MACE-MPA-0 (machine-learned potential) predicts that orthorhombic Mg2PtO4 [Cmmm] (remark: without LO-TO splitting) has a highest phonon wavenumber at q = 0 (without LO–TO splitting) of 558 cm^-1.
GGA-PBEsol gives orthorhombic B3AlP3As [Pmm2] a B_0 of 131 GPa.
LDA gives monoclinic Cs2TiF2I4 [C2/m] an atomic volume of 33.9 Å^3/atom.
HISS gives C24H16 [P21] (at 2 GPa) a computed minimum vertical band gap of 1.403 eV and a hole effective mass m_h* harmonically averaged over directions of 1.986 mₑ. As measured, C24H16 (P21) has an optical gap of 2.21 eV (film, UV-vis absorption onset).
HSE06+BSE predicts that hexagonal PbTe [P63/mmc] (+1% strain applied along the [0001] axis) has an optical transition energy (median) of 2.412 eV.
r²SCAN predicts that Y2Ni2Ga3 [C2/m] (+1.5% shear strain between [010] and [001]) has an average nearest-neighbour interatomic distance of 2.557 Å, a distance from nickel to the closest atom in its first coordination shell of 2.441 Å and a maximum first-shell Ni–neighbour separation r_max of 3.000 Å.
r2SCAN+D3(BJ)-ATM gives rhombohedral Ti2Te3 [R-3] a computed VBM–CBM gap of 0.00 eV.
mTASK gives CdHfF6 [Fm-3m] an optical transition energy (median) of 16.04 eV.
PET-OMat-S (machine-learned potential) predicts that theta-Ni2Si has an atomic volume of 10.9 Å^3/atom. In the lab, it shows a volume of 10.51 Å³/atom (diffraction).
GGA-PBEsol predicts that monoclinic K2PdHg2Cl8 [C2/m] has a lattice parameter a of 11.14 Å, a lattice constant b of 6.678 Å, a cell length c of 9.675 Å, a density of 4.205 g cm⁻³, an average nearest-neighbour interatomic distance of 2.456 Å and an angle β between the conventional lattice vectors a and c of 107.4 °.
r²SCAN gives C54 TiGe2 (+1% equibiaxial strain in (010)) an average DOS within approximately ±0.2 eV of the Fermi level of 0.344 states/eV per atom, an E_strained − E_unstrained of 3.528 meV atom⁻¹ and an avg. in-plane stress (+ = tension) of 3.426 GPa.
r²SCAN predicts that monoclinic Cu2CdSiSe2Te2 [C2] (-2% strain applied along the [001] axis) has an atomic volume of 25.0 Å^3/atom.
GGA-PBEsol gives chalcopyrite MgSiP2 (+1% strain applied along the [100] axis) a hole effective mass m_h* harmonically averaged over directions of 0.337 mₑ, an optical transition energy (median) of 4.367 eV, an E_strained − E_unstrained of 0.444 meV atom⁻¹ and a uniaxial stress (+ tensile, − compressive) of 0.704 GPa.
GGA-PBEsol predicts that MoPd2 [Immm] has an average DOS within approximately ±0.2 eV of the Fermi level of 0.672 states/eV per atom and a ⟨v_F⟩ of 4.629 10⁵ m/s.
GGA-PBEsol gives NbMn8Co3 [P3m1] a net spin moment of 0.31 μB/atom.
r²SCAN gives TaNbWMo [F-43m] an E_form of -0.11 eV/atom.